According to r²SCAN+D3(BJ)-ATM, NaLuSb2O6 [R3] (using the NaLuBi2O6 cell parameters) has a calculated minimum direct band gap of 2.011 eV. According to GW (G0W0 from r²SCAN), RbK2NaBr4 [P2/m] (using the RbK2NaI4 cell parameters) has a calculated minimum direct band gap of 6.718 eV. At the DD-r²SCANH level, ZrPtGe [F-43m] (biaxially strained by -4.5% in the (001) plane) shows a calculated minimum direct band gap of 2.050 eV. According to DFT-HSE06, In2GeTe [I-42d] has a calculated minimum direct band gap of 0.416 eV. According to DFT-PBEsol, Rb2PdSe2 [Immm] has a calculated minimum direct band gap of 1.364 eV. According to PBE0, K2NiF4-type Ca2SiO4 (biaxially strained by -1% in the (100) plane) has a calculated minimum direct band gap of 7.732 eV, a strain energy of 2.284 meV/atom and an average in-plane normal stress (+ tensile, − compressive) of -3.528 GPa. According to DFT-HSE06, RbLiSnCl6 [P312] has a calculated minimum direct band gap of 4.515 eV. According to vdW-DF-cx, NaInO2 [P6_3/mmc] (using the NaYO2 cell parameters) has a calculated minimum direct band gap of 1.563 eV. Experiment gives unstrained NaInO2 (R-3m) a band gap of 3.9 eV (powder). According to DFT (LDA), TlInCl3 [R3] (biaxially strained by -0.75% in the (0001) plane) has a calculated minimum direct band gap of 2.084 eV. According to mBEEF, Pb3CdSe2Te2 [R3m] has a calculated minimum direct band gap of 0.883 eV. According to HSE06+D3(BJ), SnZr2Se3S3 [P1] has a calculated minimum direct band gap of 0.990 eV and a directionally averaged hole effective mass (harmonic mean) of 0.490 m_0. According to evGW0@r²SCAN, ZnP2 [I4_122] has a calculated minimum direct band gap of 2.825 eV. Experimentally, ZnP2 (P41212) has a smallest direct gap of 2.46 eV (optical spectra). At the r²SCAN0 level, NaCaAsO4 [I-4] shows a calculated minimum direct band gap of 6.479 eV. At the DFT-HSE06 level, KSnH [Ama2] (-3% biaxial strain parallel to (001), zero out-of-plane strain) shows a calculated minimum direct band gap of 0.864 eV, a strain energy of 7.664 meV/atom and an average in-plane normal stress (+ tensile, − compressive) of -1.568 GPa. According to DFT-PBEsol, YScCu2O2Te2 [P4mm] has a calculated minimum direct band gap of 1.217 eV. At the DFT-PBEsol level, chalcopyrite CuAlS2 (at a pressure of 2 GPa) shows a calculated minimum direct band gap of 1.885 eV. Experimentally, CuAlS2 (chalcopyrite, I-42d) at ambient pressure has a band gap of 3.5 eV.